Simulation summary

orthorhombic ordered TiSi0.5Ge0.5 (space group Pmmm) ((001)-plane biaxial strain: -3%) was studied in PBE, where its computed band gap equals 0.00 eV.
Within PBE, rhombohedral RuAu4 (space group R-3m) (+1.5% (0001) biaxial strain, out-of-plane dimension fixed) is found to have a mean distance to the nearest neighbour of 2.864 Å, a shortest distance from Au to its first shell of neighbours of 2.830 Å and a longest distance from Au to its first shell of neighbours of 3.015 Å.
hexagonal vanadium nitride (space group P6_3/mmc) (initially P63/mmc) was studied in PET-OMat-S (machine-learned potential), where its formation energy equals -1.16 eV per atom. In experiments on VN (face centred cubic, Fm-3m), the formation enthalpy is -218 kJ/mol.
hexagonal MoRu3 (space group P6_3/mmc) ((0001)-plane biaxial strain: +3%) was studied in PBEsol, where its density of states within about 0.2 eV of the Fermi level equals 0.975 states/eV per atom, its energy relative to the unstrained cell equals 44.79 meV/atom and its mean in-plane stress, positive in tension equals 15.86 GPa.
rhombohedral ordered Sn1.5Ge1.5N4 (space group R3) was studied in PBE0@PBE, where its computed band gap equals 2.06 eV.
tetragonal iron(II) oxide (space group P4_2/mmc) (fixed CuO cell) was studied in optB88-vdW, where its computed band gap equals 0.00 eV.
Within PBE, cubic Ti2Co21B6 (space group Fm-3m) is found to have a magnetic moment of 0.68 μB per atom.
Within r²SCAN, hexagonal YAl2P (space group P6_222) is found to have a computed band gap of 0.00 eV.
Within PBEsol, chalcopyrite zinc silicon arsenide is found to have a hole mass (harmonic mean over directions) of 0.145 m_e.
Within SevenNet-0 (machine-learned potential), orthorhombic Ti3WSi8 (space group Amm2) (remark: without LO-TO splitting) is found to have a highest zone-center phonon of 377 cm⁻¹.
tetragonal ordered PbGe0.5Sn0.5 (space group P-4m2) was studied in r²SCAN, where its volume equals 35.2 Å³ per atom.
rhombohedral Mg2HfGeO6 (space group R3) was studied in vdW-DF-cx, where its electron effective mass equals 0.45 electron masses.
Within TPSS, BiSb (space group Fm-3m) (remark: doubtful) is found to have a density of states within about 0.2 eV of the Fermi level of 0.162 states/eV per atom.
trigonal WMoSSe3 (space group P3m1) ((0001)-plane biaxial strain: -1.5%) was studied in PET-OMat-S+D3(BJ) (machine-learned potential), where its volume equals 18.9 Å³ per atom.
Within GW (G0W0 from LDA), cubic cesium antimonide (space group Fm-3m) (under 2 GPa) is found to have a computed band gap of 1.47 eV. Measurements on Cs3Sb (DO3, Fm-3m) at ambient pressure find a band gap of 1.6 eV.
Within PBEsol, PtCoNi2Ge2Si2 (space group Pm) (-1% biaxial strain in the (010) plane) is found to have a volume of 13.0 Å³ per atom.
Within CHGNet 0.3.0 (machine-learned potential), In2Te5 (space group I4/m) (+2.25% uniaxial strain along [001]) is found to have an energy relative to the unstrained cell of 0.527 meV/atom and a uniaxial stress, positive in tension of 0.221 GPa.
LaTaO4 (space group C2/c) was studied in PET-OMAD-S (machine-learned potential), where its shear modulus (Hill average) equals 41.52 GPa, its Young's modulus (Hill average) equals 112.5 GPa, its Poisson's ratio (Hill average) equals 0.354, its longitudinal speed of sound in a polycrystal equals 4.908 km/s, its transverse speed of sound in a polycrystal equals 2.332 km/s and its elastic Debye temperature equals 324.7 K.
Within GFN1-xTB (tight binding), rhombohedral B5P3As2 (space group R3m) is found to have an electron effective mass of 0.44 electron masses.
rhombohedral TiWCO (space group R3m) was studied in WC, where its density of states within about 0.2 eV of the Fermi level equals 0.243 states/eV per atom and its mean Fermi velocity equals 6.176 10⁵ m/s.
orthorhombic Pt3In3Ga2 (space group Pmm2) was studied in PET-OMat-S (machine-learned potential), where its formation energy equals -0.27 eV per atom.
hexagonal TiSi3O8 (space group P-6m2) (P-6m2-ordered, unlike-pair fraction 50%) was studied in PBEsol, where its density equals 1.924 g/cm³, its mean distance to the nearest neighbour equals 1.629 Å, its lattice constant a equals 5.377 Å and its lattice constant c equals 17.93 Å.
Within PBE, sodium chloride is found to have a mean electronic relative permittivity of 2.485, a long-wavelength refractive index (mean over directions) of 1.576 and a birefringence (extraordinary less ordinary index) of 0.000. In the lab, it shows an electronic permittivity of 2.34 and a refractive index of 1.544 (rocksalt, white light).
hexagonal BiSbS4 (space group P-6m2) was studied in r²SCAN (remark: doubtful: it includes the strain energy of another functional's geometry), where its formation energy equals 0.10 eV per atom.